Calculated properties

HSE06 hybrid DFT run on AgZn2GaSe4 [I-42m, tetragonal], uniaxially strained by -2.4% along [110] finished: volume = 23.9 Å³ per atom
DFT (PBEsol) run on K2CoF2Br2 [C2/m, monoclinic], ε_biax = +2% in the (001) plane finished: volume = 22.4 Å³ per atom
r2SCAN meta-GGA run on HfSiCSn [R3m], on the lattice of GeSiCSn finished: N(E) within ~0.2 eV of E_F = 0.750 states/eV per atom, ⟨v_F⟩ = 2.069 10⁵ m/s
DFT (PBEsol) run on Pb3CdSe4 [C2/m, monoclinic], ε_biax = -2.25% in the (010) plane (remark: without LO-TO splitting) finished: highest-frequency Γ mode without LO–TO splitting = 158 cm-1
optB86b-vdW run on fluorite-type PtSn2, ε_biax = +2% in the (111) plane finished: volume = 23.4 Å³ per atom [experiment: unstrained PtSn2 (Fm-3m): volume = 22.25 Å³/atom (diffraction)]
DFT-LDA run on Y3Cu2PdIn3 [P-62m, hexagonal] finished: heat of formation = -0.63 eV/atom
r2SCAN meta-GGA run on MnCo2Ga3 [P4/mmm, tetragonal], ε_biax = -3.6% in the (110) plane finished: lattice constant a = 2.775 Å, length of lattice vector c = 9.178 Å, density ρ = 8.994 g/cm3, avg. NN distance r_NN = 2.415 Å, distance from manganese to the closest atom in its first coordination shell = 2.543 Å, longest Mn bond length in the first coordination shell = 2.775 Å
r2SCAN+rVV10 run on HfWSe2Te2 [P-6m2, hexagonal] finished: elastic tensor component C33 = 48.45 GPa, elastic tensor component C44 = 11.28 GPa, Poisson's ratio from the Hill-averaged bulk and shear moduli = 0.341
DFT (PBEsol) run on ordered LiCl0.5Br0.5 [I-42d, tetragonal] finished: mean high-frequency relative permittivity = 2.704, direction-averaged n(0) = 1.644, extraordinary minus ordinary refractive index = 0.002
r2SCAN meta-GGA run on CeCuOTe [P4/nmm] finished: maximum site-projected spin moment = 0.921 μ_B
DD-RSH-CAM run on weberite Sr2Sb2O7 finished: calculated E_g = 5.14 eV [experiment: band gap = 4.3 eV (orthorhombic, powder, UV-vis diffuse reflectance)]
PET-OMat-S (machine-learned potential) run on Ba3PtAu2P3 [R32, rhombohedral] finished: heat of formation = -0.93 eV/atom
optB88-vdW run on Ba3MgO [Pm-3m, cubic], ε_biax = -1% in the (001) plane finished: N(E) within ~0.2 eV of E_F = 0.983 states/eV per atom, E_strained − E_unstrained = 0.665 meV atom⁻¹, average of the two in-plane principal stresses (tension taken as positive) = -0.296 GPa
r2SCAN+D3(BJ)-ATM run on LiCuGa2SeS3 [Cm] finished: electron band mass = 0.22 m_e
PBEsol+D3(BJ) run on SrCaS2O8 [R-3, rhombohedral] finished: electron band mass = 0.49 m_e
DFT (PBEsol) run on Ti2CuC [P6_3/mmc, hexagonal] finished: volume = 12.6 Å³ per atom
DFT (PBEsol) run on L12 FePd3, ε_biax = +4.5% in the (110) plane finished: magnetic moment = 1.07 μB per atom [experiment: unstrained FePd3 (Pm-3m): saturation moment per atom = 1.09 μB (experimental moment per formula unit)]
DFT (PBEsol) run on KLiBe2P2 [P-3m1, trigonal] finished: total (electronic + ionic) dielectric constant = 12.5
DFT (PBEsol) run on ZnAlBiS [R3m, rhombohedral] (remark: without LO-TO splitting) finished: highest-frequency Γ mode without LO–TO splitting = 399 cm-1
SevenNet-0+D3(BJ) (machine-learned potential) run on Ca2ZnH3O3F3 [Cm, monoclinic] finished: bulk elastic modulus = 34 GPa
HSE06 hybrid DFT run on CsKNaSb [P-3m1, trigonal] (remark: without LO-TO splitting) finished: highest-frequency Γ mode without LO–TO splitting = 143 cm-1
HSE06 hybrid DFT run on C5Si3 [Amm2, orthorhombic] finished: volume = 9.6 Å³ per atom
r2SCAN+D3(BJ)-ATM run on NbPdGeSi [Pmn2_1, orthorhombic] finished: volume = 16.3 Å³ per atom
HSE06 hybrid DFT run on Na4CdN2 [R-3m] finished: calculated smallest valence-to-conduction band gap at the same k-point = 1.204 eV